GGA-PBEsol predicts that Mn2NiIn3 (P4/mmm) has a magnetization M of 1.01 μ_B/atom.
PBEsol+DMFT gives 211 MAX phase Nb2AlC a largest long-lived d-shell local moment in the paramagnetic state of 0.060 μ_B, a highest instantaneous on-site magnetic moment of the d electrons of 1.696 μ_B and a quasiparticle mass renormalisation of 1.081.
HSE gives NaBi2TaO6 (R3) (R3 order with 46% unlike pairs) a volumetric mass density of 8.066 g cm⁻³, an average distance from each atom to its closest neighbor of 2.079 Å, a cell length a of 5.908 Å and a unit-cell edge length c of 29.33 Å.
HSE gives NbRh2 (Fd-3m) a calculated band gap of 0.00 eV.
HSE gives SrAu2Ga2 (Fddd) (on the lattice of SrRh2Ga2) a calculated band gap of 0.00 eV.
r²SCAN gives TaNb5Co4Ni2 (Imm2) a near-Fermi-level density of states (DOS, window half-width ≈ 0.4 eV) of 0.748 states/eV per atom, a spin polarization near the Fermi level of 20.05 % and a largest atomic spin magnetic moment of 1.343 μ_B.
HSE gives LaInS2 (R-3m) a mean atomic volume of 29.0 Å³/atom.
In experiments on C10H8BCl2N2 (P-1) at ambient pressure, the volume is 11.18 Å³/atom (100 K, diffraction). rVV10 predicts that C10H8BCl2N2 (P-1) (at 2 GPa) has a mean atomic volume of 9.8 Å³/atom.
MACE-MPA-0 (machine-learned potential) gives Sr3Al3Si2SbO14 (P321) (-1.5% biaxial strain in the (0001) plane) a mean atomic volume of 12.9 Å³/atom.
Experimentally, unstrained ZrFe2 (Fd-3m) has a net moment of 1.05 μB/atom (at 4.2 K). GGA-PBEsol gives C15 ZrFe2 (on the lattice of NpFe2) a magnetization M of 0.88 μ_B/atom.
SCAN predicts that Na2AgAuSe2 (P-6m2) (on the lattice of Na2AgAuTe2) has a near-Fermi-level density of states (DOS, window half-width ≈ 0.2 eV) of 0.052 states/eV per atom.
GGA-PBEsol gives Ga3Al2N2Sb3 (Cm) a mean atomic volume of 19.9 Å³/atom.
In the lab, C10H4Br4N2 (Cc) at ambient pressure shows a volume of 15.21 Å³/atom (110 K, diffraction). HSE06+D3(BJ) gives C10H4Br4N2 (Cc) (at 4 GPa) a mean atomic volume of 12.5 Å³/atom.
GGA-PBEsol gives Ti5Se4 (I4/m) a near-Fermi-level density of states (DOS, window half-width ≈ 0.2 eV) of 0.720 states/eV per atom, a G_Hill of 52.30 GPa, a VRH Young's modulus of 132.3 GPa, a second-order elastic constant C11 of 146.2 GPa, a second-order elastic constant C12 of 78.75 GPa and a second-order elastic constant C13 of 55.69 GPa.
GGA-PBEsol gives TiAg2Al (Fm-3m) a formation energy of -0.12 eV atom⁻¹.
HSE predicts that MgZn4S3Se2 (Imm2) has a mean atomic volume of 21.8 Å³/atom.
GGA-PBEsol gives Co3Pd2Fe3 (P3m1) (on the lattice of Co3Pd2Ge3) a magnetization M of 1.78 μ_B/atom.
HSE gives CoRh (Pnma) a mean atomic volume of 13.3 Å³/atom.
GAM gives CrIr (P4/mmm) (remark: doubtful: a missing or small moment may come from starting with too little spin, or none) a mean atomic volume of 13.0 Å³/atom.
DFT-LDA gives NbSiSe (P4/nmm) a near-Fermi-level density of states (DOS, window half-width ≈ 0.2 eV) of 0.448 states/eV per atom.
PET-OMat-S (machine-learned potential) gives FeNi3Ag (Cmcm) a bulk modulus K of 148 GPa.
optB88-vdW predicts that V3Zn (Pm-3m) (spins alternating (111) planes) has a near-Fermi-level density of states (DOS, window half-width ≈ 0.4 eV) of 1.276 states/eV per atom and a largest atomic spin magnetic moment of 0.000 μ_B.
HSE predicts that Pb2Cd2SSe3 (P3m1) has a formation energy of -0.54 eV atom⁻¹.
r2SCAN+D3(BJ) predicts that 2H-NbS2 (P6_3/mmc) (+2.25% biaxial strain in the (0001) plane) has an out-of-plane strain normal to (0001) of -1.106 %.